crystal, space group, system, measured, method, remark, result
(110)-oriented HfCu2Se3 surface, "C2/m, No. 12", film thickness 7.5 Å, -, MACE-MPA-0 (machine-learned potential), -, surface formation energy 0.4 J m⁻²
MgRh2PtB, P4/mmm, "neutral Rh vacancy, 30-atom cell, from the pure elements", -, HSE06, doubtful: it includes the strain energy of another functional's geometry, defect formation energy 1.3 eV
fcc cobalt, -, "In_{Co} defect, 1-in-27 replacement", -, MS-B86bl, -, N(E) within ~0.4 eV of EF 0.716 states/eV per atom; spin polarisation in the vicinity of the Fermi level -55.93 %; total magnetic moment per cell 46.07 μB; maximum local spin moment 1.848 μB
(001)-oriented lutetium dodecaboride surface, "Fm-3m, No. 225", film thickness 3.7 Å, "LuB12 (phase not stated): work function = 4.3 eV (compact sample, effective value at 1900 K, thermionic emission)", PBEsol, -, workfunction 5.9 eV
pyrite-type lead dioxide, -, "Mg_{Pb} defect, 25% Mg doping", -, HSE06, -, computed HOMO-LUMO energy gap ΔEHL 0.000 eV; total magnetic moment per cell 2 μB; maximum local spin moment 0.312 μB
SrO4Cl2, "Ccce, No. 68", -, "volume = 16.28 Å³/atom (293 K, diffraction)", r2SCAN+D3(BJ), -, volume per atom 15 A^3/atom
Ni2SrGe, "R-3m, No. 166", -, -, MS-B86bl, -, N(E) within ~0.2 eV of EF 0.608 states/eV per atom; average electron speed at the Fermi level 5.017 10⁵ m/s
ZrTi2Te6, P-31m, "sheet, 2 layers", -, HSE06, doubtful, workfunction 4.8 eV
wurtzite AlAs, P63mc, "neutral As vacancy, 48-atom cell", undoped AlAs (F-43m): band gap = 2.16 eV, r²SCAN, -, computed largest spacing between adjacent energy levels near the Fermi level 1.067 eV; computed HOMO-LUMO energy gap ΔEHL 0.322 eV
W3NbS2Se6, "Imm2, No. 44", "neutral Se_{W} defect (next to 4 S and 2 Se), 24-atom host supercell, chemical potentials taken from the elemental phases", -, rVV10, -, defect formation energy 3.8 eV
Ta4Ru, I4/m, -, -, PET-MAD-S 1.6 (machine-learned potential), -, volume per atom 17 A^3/atom
TiIrZn2, F-43m, "(110) surface, 12.9 Å film", -, r2SCAN+SOC, "doubtful: the cells may differ in a second way, such as a distortion that only some of them made, so their differences needn't come from the stated change", workfunction 4.4 eV
(100)-oriented Co4Rh2Ir surface, "C2/m, No. 12", film thickness 8.5 Å, -, HSE06, doubtful, workfunction 4.4 eV
FePtNi, -, "(100) film, about 8 Å thick (on the ordered crystal's own axes), with Pd for the outermost Fe", -, r²SCAN, -, N(E) within ~0.2 eV of EF 0.712 states/eV per atom; spin polarisation in the vicinity of the Fermi level -59.16 %; maximum local spin moment 3.246 μB
(100)-oriented PtHf2Si2 surface, "P4/mbm, No. 127", film thickness 9.5 Å, -, r²SCAN, -, workfunction 3.6 eV
(010)-oriented Cu5Sb surface, "C2/m, No. 12", film thickness 7.5 Å, -, HSE06, doubtful: it includes the strain energy of another functional's geometry, surface formation energy 0.9 J m⁻²
RuLaBa2O6, "R-3, No. 148", "Cl_{O} defect, 1-in-18 replacement", -, HSE06, not the ground state, computed HOMO-LUMO energy gap ΔEHL 0.429 eV; total magnetic moment per cell 8 μB; maximum local spin moment 2.206 μB
(010)-oriented AuAg3S2 surface, "Ibam, No. 72", film thickness 19.0 Å, -, LDA, -, ionisation energy 5.1 eV
antifluorite Li2S, Fm-3m, "(110) surface, 16.1 Å film", -, HSE06@PBE, -, ionisation energy 6.1 eV
Cd3ZnS3Te, Cm, "(010) surface, 6.2 Å film", -, LDA, doubtful: it includes the strain energy of another functional's geometry, surface formation energy 0.4 J m⁻²
Pd14FeNb, "P4/mmm, No. 123", -, -, HSE12s, "doubtful: the cells may be in different spin or electronic states, so their differences needn't come from the stated change", N(E) within ~0.4 eV of EF 0.520 states/eV per atom; spin polarisation in the vicinity of the Fermi level -30.60 %; maximum local spin moment 4.061 μB
AlIn4P2Sb3, "Cm, No. 8", -, -, SevenNet-l3i5 (machine-learned potential), without LO-TO splitting, ω_max(Γ) 338 cm^-1
AuAg3In4As8, "P-1, No. 2", -, -, PBEsol, -, volume per atom 22 A^3/atom
AlGa2AsSb2, "C222, No. 21", "Sn_{As} defect, 12.5% Sn doping", -, r²SCAN, -, length of lattice vector a 6.013 Å; lattice constant b 17.99 Å; c-axis length 6.011 Å; mean dopant–neighbour distance over the 4 closest atoms 2.625 Å; per-atom volume change ΔV/V0 0.963 %